First-principles data

[DFT-PBEsol] Li5Sn2 (R-3m, #166): volume = 18 Å³/atom; vs experiment: volume 18.37 Å³/atom (diffraction)
[GFN1-xTB (tight binding)] Si4SnGe3 (P2_1/m, #11): volume = 24 Å³/atom
[rigid-ion Morse (force field)] Sr2TiSnO6 (I4/m, #87) (remark: doubtful): volume = 13 Å³/atom
[DFT-PBE] alpha-Gd: volume = 34 Å³/atom; vs experiment: volume 33.05 Å³/atom (106 K, diffraction)